Computed values

[B3LYP] monoclinic ZrO2 (P21/c): bulk modulus = 205 GPa [measured: bulk modulus 159 GPa (powder, 298 K, synchrotron X-ray diffraction under hydrostatic pressure)]
[RPA] zircon terbium orthovanadate, on the r2SCAN structure: bulk modulus = 141 GPa [measured: bulk modulus 122 GPa (zircon, powder, 300 K, high-pressure synchrotron XRD)]
[revPBE] Ca(OH)₂ (calcium dihydroxide) (P3̄m1): bulk modulus = 14 GPa [measured: bulk modulus 39.6 GPa (trigonal portlandite (brucite group), single crystal, Brillouin spectroscopy)]
[r²SCAN+D3] NaCl-type terbium(III) nitride: bulk modulus = 175 GPa [measured: bulk modulus 176 GPa (high-pressure X-ray powder diffraction to 43 GPa)]
[r²SCAN+D3] CaB₆ (calcium boride) (Pm3̄m): bulk modulus = 158 GPa [measured: bulk modulus 170 GPa (powder, synchrotron XRD in a diamond anvil cell at room temperature)]
[PET-OMAD, Reuss's bound at 300 K, on a structure that the potential relaxed and DFT didn't] YAlO3 (Pnma): bulk modulus = 190 GPa [measured: bulk modulus 192 GPa]
[r²SCAN] KNbO3 (Pm-3m): bulk modulus = 195 GPa [measured: KNbO3 (orthorhombic, Amm2): bulk modulus 143 GPa (300 K, isothermal, Murnaghan fit up to 12 GPa, X-ray diffraction under pressure)]
[HSE06+D3, Reuss's bound, as under hydrostatic pressure] smithsonite (zinc(II) carbonate) (R3̄c): bulk modulus = 132 GPa [measured: bulk modulus 124 GPa]
[revPBE] filled skutterudite PrRu₄P₁₂: bulk modulus = 158 GPa [measured: bulk modulus 207 GPa (give or take 12, at room temperature, by x-ray diffraction under pressure, on a powder)]
[vdW-DF-cx] B₆O (hexaboron monoxide) (R3̄m): bulk modulus = 227 GPa [measured: bulk modulus 181 GPa]
[MS2] magnesium metasilicate ilmenite: bulk modulus = 211 GPa [measured: bulk modulus 212 GPa (ilmenite structure, 298 K, adiabatic)]
[AM05, Reuss's bound, as under hydrostatic pressure] Ca₂N (calcium subnitride) (R3̄m): bulk modulus = 33 GPa [measured: bulk modulus 45 GPa (synchrotron powder XRD in a diamond-anvil cell at room temperature)]
[r²SCAN+D3] RbCaF₃ (rubidium calcium trifluoride) (Pm3̄m): bulk modulus = 57 GPa [measured: bulk modulus 50 GPa (295 K, high-pressure neutron powder diffraction)]
[revTPSS] strontianite (strontium carbonate): bulk modulus = 59 GPa [measured: bulk modulus 62 GPa (powder, high-pressure X-ray diffraction)]
[B3LYP] CsCl-type thallium monochloride: bulk modulus = 20 GPa [measured: bulk modulus 23.56 GPa (cubic)]
[r²SCAN+rVV10] eitelite Na₂Mg(CO₃)₂: bulk modulus = 81 GPa [measured: bulk modulus 71.1 GPa (single crystal, synchrotron single-crystal XRD in a diamond-anvil cell to 13.7 GPa)]
[MS2] CsCl-type caesium iodide (Pm3̄m): bulk modulus = 12 GPa [measured: bulk modulus 11.9 GPa (B2 (CsCl-type))]
[r²SCAN] In (indium metal) (I4/mmm): bulk modulus = 42 GPa [measured: bulk modulus 41.9 GPa]
[revPBE+D3] CeB₆ (cerium hexaboride) (Pm3̄m): bulk modulus = 175 GPa [measured: bulk modulus 166 GPa (CaB6 type)]
[vdW-DF-cx] As1 Ce1 Rh1 (Pnma): bulk modulus = 100 GPa [measured: bulk modulus 70 GPa (250 K, synchrotron powder XRD in a diamond anvil cell to 2.5 GPa)]
[AFQMC, under hydrostatic pressure] Hg1 In2 Te4 (I4̄2m), on the r2SCAN+rVV10 structure (remark: in a supercell of 7 atoms, carried to the infinite crystal by the RPA): bulk modulus = 32 GPa [measured: bulk modulus 29.9 GPa (defect stannite, single crystal, 77 K, ultrasonic)]
[r²SCAN0] scheelite-type zirconium orthogermanate: bulk modulus = 246 GPa [measured: bulk modulus 238 GPa]
[vdW-DF2] Ce1 Co1 In5 (P4/mmm): bulk modulus = 47 GPa [measured: bulk modulus 72.8 GPa]
[vdW-DF-cx] B2 caesium bromide: bulk modulus = 16 GPa [measured: bulk modulus 15.8 GPa (single crystal, 286 K, from single-crystal elastic constants)]